Computed values

With r²SCAN, we obtain for LaAlO3 (Imma) (at 600 K) a κL along a of 5.9 W/(m·K), a b-direction phonon thermal conductivity kph of 5.2 W/(m·K) and a κL,c of 5.7 W/(m·K). Calculations on MgCoFe4O8 (R3m) (at 300 K) with r2SCAN+U yield a lattice thermal conductivity κL of 19 W/(m·K), a lattice thermal conductivity κ_pure of isotopically pure material of 19 W/(m·K), a polycrystalline lattice thermal conductivity (100 nm grain size) of 8.4 W/(m·K), a thermal diffusivity of the lattice of 6.4 mm²/s, a CV/V of 2.98 MJ/(m³ K) and a Cv-weighted anharmonic phonon linewidth as % of frequency of 1.6. With r²SCAN, we obtain for alpha-NbO2 (I4_1/a) (at 300 K) a lattice thermal conductivity κL of 6.2 W/(m·K), a lattice thermal conductivity κ_pure of isotopically pure material of 6.2 W/(m·K), a polycrystalline lattice thermal conductivity (100 nm grain size) of 4.6 W/(m·K), a thermal diffusivity of the lattice of 2.3 mm²/s, a CV/V of 2.71 MJ/(m³ K) and a Cv-weighted anharmonic phonon linewidth as % of frequency of 2.4. In experiments on NbO2 (I41/a), the thermal conductivity is 2.9 W/(m K) (film, 52 nm, along c, 295 K, time-domain thermoreflectance). With r²SCAN, we obtain for Pt2Y2O7 (Fd-3m) (at 300 K) a lattice thermal conductivity κL of 21 W/(m·K), a lattice thermal conductivity κ_pure of isotopically pure material of 21 W/(m·K), a polycrystalline lattice thermal conductivity (100 nm grain size) of 8.0 W/(m·K), a thermal diffusivity of the lattice of 8.2 mm²/s, a CV/V of 2.58 MJ/(m³ K) and a Cv-weighted anharmonic phonon linewidth as % of frequency of 1.3.